DFT results

- NaWMoO6 (F-43m, cubic): PBE compression modulus 213 GPa
- CaAl2O4 (P2/c): r²SCAN cell volume per atom 10.9 Å^3/atom [experiment: CaAl2O4 (P21/c): volume 12.73 Å³/atom (diffraction)]
- Zr5TiO2 (P2_1, monoclinic): r²SCAN crystallographic density Dx 6.45 g/cm3, formation energy with respect to competing phases 46 meV atom⁻¹, cohesive energy 6.34 eV atom⁻¹, electronic density of states at the Fermi level N(EF) 0.63 per eV per atom
- Ca7NbSi2N9 (P2_1/m, monoclinic): G0W0 with the Bethe-Salpeter equation (from r²SCAN) theoretical G0W0+BSE optical gap 3.36 eV, energy of the lowest-lying direct excitonic state at the G₀W₀+BSE level 3.36 eV, theoretical exciton binding energy Eb accounted for in the optical band gap 0.30 eV